## Gd3Ga5O12 [Ia-3d]
RPBE results
bulk modulus: 137 GPa
experiment: bulk modulus 173.02 GPa (garnet, single crystal, 293 K, Hill average of single-crystal constants, adiabatic, ultrasonic pulse)

## eulytine (Bi4Si3O12)
AM05 results
bulk modulus: 56 GPa

## orthorhombic SnSe [Pnma]
revPBE results
bulk modulus: 14 GPa
experiment: bulk modulus 31.1 GPa (alpha-SnSe, GeS type, orthorhombic Pnma, synchrotron powder XRD in DAC)

## corundum-type V2O3 [R-3c]
rev-vdW-DF2 results
bulk modulus: 214 GPa
experiment: bulk modulus 168.3 GPa (α-Al2O3 type (trigonal), single crystal, 273 K, adiabatic, Hill average, ultrasonic pulse)